Crystal; Symmetry; Theory; Result; experimental value
FeSbSe; Pmn21, #31; r²SCAN; "largest atomic moment 1.45 μB; magnetisation 0.00 T; size of the spin polarisation at Fermi level 0.0 %; lead of parallel spins over the best other order -43 meV per magnetic atom"; -
EuSO4 (europium(II) sulfate); I-42m, #121; r²SCAN; "largest atomic moment 6.81 μB; magnetisation 0.96 T; lead of parallel spins over the best other order 0.7 meV per magnetic atom"; -
double perovskite Lu2CoMnO6; -; r2SCAN+U; "largest atomic moment 2.72 μB; magnetisation 0.66 T; lead of parallel spins over the best other order 3 meV per magnetic atom"; saturation moment per atom 0.6 μB (monoclinic double perovskite, ceramic, in a saturating field, 0.5 K, pulsed-field extraction magnetometry)
LiBa2OsO6; Fm-3m, #225; r²SCAN; "largest atomic moment 0.44 μB; magnetisation 0.09 T; size of the spin polarisation at Fermi level 93 %; lead of parallel spins over the best other order 12 meV per magnetic atom"; -
NiMn2Cr2Se6; C2/m, #12; r²SCAN; "largest atomic moment 4.30 μB; magnetisation 0.75 T; lead of parallel spins over the best other order -63 meV per magnetic atom"; -
Tl2CrVCl6; C2/m, #12; r²SCAN; "largest atomic moment 3.36 μB; magnetisation 0.00 T; lead of parallel spins over the best other order -85 meV per magnetic atom"; -
Co2Ni3Al6; P4/mmm; r²SCAN; "largest atomic moment 1.10 μB; magnetisation 0.20 T; size of the spin polarisation at Fermi level 14 %; lead of parallel spins over the best other order 2 meV per magnetic atom"; -
Sr5Mn2O9; Imm2, #44; r2SCAN+U; "largest atomic moment 2.54 μB; magnetisation 0.00 T; lead of parallel spins over the best other order -10 meV per magnetic atom"; -